Computed values

## La2Si3 (space group Imm2)
r2SCAN-L results
calculated energy gap: 0.00 eV

## pyrite-type RuS2 (space group Pa-3)
PET-OMAD-S (machine-learned potential) results
mean atomic volume: 14.5 Å³/atom
observed: volume = 14.72 Å³/atom (diffraction)

## Sc2S2Te (space group Immm), +3% biaxial strain in the (100) plane
hybrid DFT (HSE06) results
calculated energy gap: 1.47 eV

## CsBeAs (space group C2/m)
DFT (r2SCAN) results
mean atomic volume: 29.3 Å³/atom

## SrMn2Cl6 (space group P-31m)
DFT-PBEsol results
remark: doubtful
electron effective mass m*: 2.35 m_0

## CsNa2ScP2O8 (space group P-3m1)
DFT-PBEsol results
electron effective mass m*: 0.97 m_0

## rock-salt CaSe (space group Fm-3m)
optB88-vdW results
highest zone-center phonon frequency of the computed cell: 195.4 1/cm

## Cu4Al3GaGe4 (space group I4mm)
hybrid DFT (HSE06) results
mean atomic volume: 15.8 Å³/atom

## Ba4Si2SeS7 (space group P1)
hybrid DFT (HSE06) results
calculated minimum direct band gap: 3.873 eV

## ordered Sn0.5Ge2.5C (space group Cmm2), at 6 GPa
DFT-PBEsol results
remark: doubtful
a-axis length: 6.589 Å
cell length b: 7.613 Å
c: 5.374 Å
maximum distance from Ge to its first-shell neighbors: 2.558 Å
dilatation ΔV/V: -6.284 %

## CaRuAl2 (space group P4/mmm)
DFT-PBEsol results
formation energy from the elements: -0.42 eV per atom

## ordered Mg0.5Zn0.5O (space group P4/mmm), at 15 GPa
hybrid DFT (HSE06) results
calculated energy gap: 3.81 eV
observed: Mg0.5Zn0.5O (alloy): band gap = 4.5 eV (film, metastable solid solution)

## Sc2CuGa (space group P4/mmm)
PET-OMAD-S (machine-learned potential) results
formation energy from the elements: -0.47 eV per atom

## NaSnGaF6 (space group P3)
ωB97X results
calculated energy gap: 10.25 eV

## ordered Mg0.75Cd0.25Se (space group Cmmm), on the lattice of Mg3ZnSe4
TPSSh results
calculated energy gap: 1.65 eV

## Y2Au2Ga (space group Cmmm)
hybrid DFT (HSE06) results
formation energy from the elements: -0.80 eV per atom